{"compound": "Sc2AlN3", "space_group": "No. 139", "system": "uniaxially strained by +1% along [110]", "method": "r2SCAN0", "calculated smallest direct gap [eV]": 2.539}
{"compound": "Li2Cd2NAs", "space_group": "No. 160", "method": "PBE", "density of states within about 0.2 eV of the Fermi level [states/eV per atom]": 0.101}
{"compound": "CdPtAs2", "space_group": "No. 160", "system": "lattice parameters set to MgPtAs2 values", "method": "r2SCAN", "density of states within about 0.2 eV of the Fermi level [states/eV per atom]": 0.509, "mean Fermi velocity [10⁵ m/s]": 6.166}
{"compound": "CeOTe", "space_group": "No. 216", "method": "PBE", "hole mass (harmonic mean over directions) [m_e]": 1.214}
{"compound": "tetragonal ZrO2", "system": "uniaxially strained by +1% along [110]", "method": "PBEsol", "remark": "without LO-TO splitting", "top optical phonon [cm-1]": 639, "measured": "unstrained ZrO2 (tetragonal, P42/nmc): highest zone-centre phonon 648 cm⁻¹ (powder, Raman spectroscopy)"}
{"compound": "In5GaSe6", "system": "sheet, +1.2% biaxial strain in its plane", "method": "PBE", "calculated smallest direct gap [eV]": 1.345}
{"compound": "Ta3NbP4", "space_group": "Pmm2", "method": "PET-OMat-S (machine-learned potential)", "shear modulus (Hill average) [GPa]": 123.9, "Young's modulus (Hill average) [GPa]": 307.0}
{"compound": "ScCrH2", "space_group": "No. 47", "system": "uniaxially strained by +2% along [001]", "method": "r2SCAN", "density of states within about 0.2 eV of the Fermi level [states/eV per atom]": 0.298, "mean Fermi velocity [10⁵ m/s]": 3.601, "spin polarisation near the Fermi level [%]": -3.67, "largest spin moment on one atom [μB]": 2.889}
{"compound": "rutile GeO2", "space_group": "P42/mnm", "system": "+2.25% shear strain between [110] and [001]", "method": "PET-OMat-S (machine-learned potential)", "remark": "without LO-TO splitting", "top optical phonon [cm-1]": 782, "measured": "unstrained GeO2 (rutile, P42/mnm): highest zone-centre phonon 870 cm⁻¹ (single crystal, B2g, Raman)"}
{"compound": "HfZrS4", "system": "two-dimensional crystal", "method": "PBE+SOC", "electron affinity [eV]": 5.2}
{"compound": "NaLiTaNbO6", "space_group": "No. 146", "method": "PET-MAD-S 1.6 (machine-learned potential)", "volume [Å³/atom]": 11}
{"compound": "Co3Fe", "space_group": "No. 123", "system": "lattice parameters set to Pt3Fe values", "method": "PBEsol", "density of states within about 0.4 eV of the Fermi level [states/eV per atom]": 2.044, "spin polarisation near the Fermi level [%]": -41.99, "largest spin moment on one atom [μB]": 3.020}
{"compound": "SnGeO4", "space_group": "No. 65", "system": "uniaxially strained by +1.5% along [010]", "method": "PBE", "longest distance from O to its first shell of neighbours [Å]": 2.144, "mean transverse strain [%]": -0.103}
{"compound": "Y3TaO7", "space_group": "C2221", "system": "+3% biaxial strain in the (001) plane, other dimensions held", "method": "PBEsol", "remark": "doubtful", "energy relative to the unstrained cell [meV/atom]": 21.00}
{"compound": "Ag", "space_group": "Fm-3m", "method": "PBE+rVV10L", "density of states within about 0.2 eV of the Fermi level [states/eV per atom]": 0.270, "mean Fermi velocity [10⁵ m/s]": 14.02, "shear modulus (Hill average) [GPa]": 30.89, "Young's modulus (Hill average) [GPa]": 84.16, "elastic constant C11 [GPa]": 123.6, "elastic constant C12 [GPa]": 90.93, "measured": "shear modulus 30 GPa (fcc), Young's modulus 75 GPa (fcc), C11 124 GPa (fcc, 298 K), C12 89.7 GPa (fcc, single crystal, 298 K)"}
{"compound": "Pb2GeSn", "space_group": "No. 156", "method": "r2SCAN", "energy of formation [eV/atom]": 0.2}
{"compound": "MoReS4", "space_group": "No. 187", "method": "r2SCAN", "remark": "doubtful: it includes the strain energy of another functional's geometry", "energy of formation [eV/atom]": -0.6}
{"compound": "C14 TiMn2", "method": "PBEsol", "volume [Å³/atom]": 12, "measured": "volume 13.38 Å³/atom (diffraction)"}
{"compound": "CdAl2CGe", "space_group": "No. 156", "method": "PBE", "remark": "doubtful", "mean distance to the nearest neighbour [Å]": 2.369, "lattice constant c [Å]": 9.886, "mean distance from the Cd site to its 15 nearest neighbours [Å]": 3.444}
{"compound": "Sr2SnS4", "space_group": "No. 40", "method": "PBE", "energy of formation [eV/atom]": -1.4}
{"compound": "CsAgO", "space_group": "No. 139", "system": "I4/m before relaxation", "method": "PW91", "energy relative to the I4/mmm structure [meV/atom]": 0.00}
{"compound": "Fe6AlAsN2", "space_group": "No. 121", "method": "PBE", "density of states within about 0.2 eV of the Fermi level [states/eV per atom]": 0.623, "spin polarisation near the Fermi level [%]": 14.17, "largest spin moment on one atom [μB]": 1.744}
{"compound": "Hf3ZrO8", "space_group": "P-4m2", "method": "GW (G0W0@PBE)", "calculated band gap [eV]": 6.1}
{"compound": "PdCd2Zn", "space_group": "Pmm2", "method": "r2SCAN", "density of states within about 0.2 eV of the Fermi level [states/eV per atom]": 0.295, "mean Fermi velocity [10⁵ m/s]": 10.04}
{"compound": "TiO2", "space_group": "No. 62", "system": "biaxially strained by +1.5% in the (001) plane", "method": "PBE", "lattice constant a [Å]": 6.067, "lattice constant b [Å]": 3.828, "lattice constant c [Å]": 8.852, "density [g/cm³]": 2.580, "mean distance to the nearest neighbour [Å]": 1.867, "shortest distance from Ti to its first shell of neighbours [Å]": 1.817, "measured": "unstrained TiO2 (rutile, P42/mnm): density 4.2 g/cm³ (specific gravity)"}
{"compound": "Pb2HfTiO6", "space_group": "No. 99", "system": "biaxially strained by -1.5% in the (100) plane", "method": "PBE", "density [g/cm³]": 8.990, "mean distance to the nearest neighbour [Å]": 2.058, "longest distance from O to its first shell of neighbours [Å]": 2.078, "strain normal to the (100) plane [%]": 0.983}
{"compound": "wurtzite AlN", "space_group": "P63mc", "method": "PBEsol", "lowest optical phonon at the zone centre (negative if imaginary) [cm⁻¹]": 235.4, "mean electronic relative permittivity": 4.564, "long-wavelength refractive index (mean over directions)": 2.136, "birefringence (extraordinary less ordinary index)": 0.054, "measured": "electronic permittivity 4.6, refractive index 2.11 (at 1550 nm, 300 K)"}
{"compound": "SnHf2N4", "space_group": "Imma", "method": "PBE", "energy of formation [eV/atom]": -0.9}
{"compound": "Rb3CrBr6", "space_group": "No. 139", "system": "at p = 2 GPa", "method": "PBEsol", "lattice constant a [Å]": 7.831, "lattice constant c [Å]": 11.48, "density [g/cm³]": 3.717, "mean distance to the nearest neighbour [Å]": 2.680, "shortest distance from Rb to its first shell of neighbours [Å]": 3.189, "longest distance from Rb to its first shell of neighbours [Å]": 3.244}
{"compound": "WZrS4", "space_group": "No. 17", "method": "MACE-MPA-0 (machine-learned potential)", "energy relative to the I-4 order [meV/atom]": -6.335}
{"compound": "bcc Ba", "method": "r2SCAN", "volume [Å³/atom]": 65, "measured": "volume 63.44 Å³/atom (300 K, diffraction)"}
{"compound": "SiSn", "space_group": "No. 221", "method": "PET-OMat-S (machine-learned potential)", "energy relative to the I-4m2 structure [meV/atom]": 107.6}